First-principles data

SevenNet-l3i5 (machine-learned potential) gives monoclinic Cd$_{3}$O$_{8}$Si$_{2}$Sn (No. 12) an average volume per atom of 15.0 A^3/atom.

MACE-MPA-0 (machine-learned potential) predicts that monoclinic As$_{2}$Ni$_{8}$P (No. 12) ((001) in-plane biaxial strain of +0.8%) has an average volume per atom of 11.8 A^3/atom.

PBEsol gives CsIrS2 (R3m) an average volume per atom of 21.8 A^3/atom.

r²SCAN+D3(BJ)-ATM gives Cs2KHSe2O8 (C2/m) an average volume per atom of 17.9 A^3/atom.

When C8H6Br4 (P-1) at ambient pressure is measured, the volume is 14.70 Å³/atom (100 K, diffraction). r²SCAN+D3(BJ) predicts that triclinic C$_{8}$H$_{6}$Br$_{4}$ (No. 2) (P = 4 GPa) has an average volume per atom of 12.0 A^3/atom.

r²SCAN gives tetragonal CaCoGe$_{2}$Ru (No. 119) an average volume per atom of 17.1 A^3/atom.

PBEsol predicts that rhombohedral AgIrNi$_{2}$O$_{6}$ (No. 146) (remark: doubtful) has an average volume per atom of 10.3 A^3/atom.

PBEsol gives tetragonal Al$_{5}$Co$_{4}$Pt (No. 83) an average volume per atom of 11.9 A^3/atom.

r²SCAN predicts that Ag5Cu3 (Amm2) has an average volume per atom of 15.2 A^3/atom.

r²SCAN gives rhombohedral CaHfO$_{3}$ (No. 148) an average volume per atom of 13.5 A^3/atom.

r²SCAN predicts that trigonal Pt$_{3}$Ti$_{2}$W (No. 156) (P = 3 GPa) (remark: doubtful) has an average volume per atom of 15.5 A^3/atom.

PET-MAD-S 1.6+D3(BJ) (machine-learned potential) gives triclinic ordered Al$_{0.25}$In$_{0.75}$Se (No. 1) an average volume per atom of 28.0 A^3/atom.

r²SCAN predicts that orthorhombic GeS$_{2}$Sc$_{2}$Te$_{2}$ (No. 25) has an average volume per atom of 25.3 A^3/atom.

r²SCAN+D3(BJ) gives trigonal GaSSeTl (No. 156) an average volume per atom of 25.7 A^3/atom.

PET-OMAD-S (machine-learned potential) gives monoclinic As$_{4}$Ga$_{2}$Sr$_{3}$ (No. 12) an average volume per atom of 25.6 A^3/atom.

In the lab, C3H5NS2 (P-1) at ambient pressure shows a volume of 11.34 Å³/atom (120 K, diffraction). HSE06+D3 predicts that C3H5NS2 (P-1) (at 3 GPa) has an average volume per atom of 9.7 A^3/atom.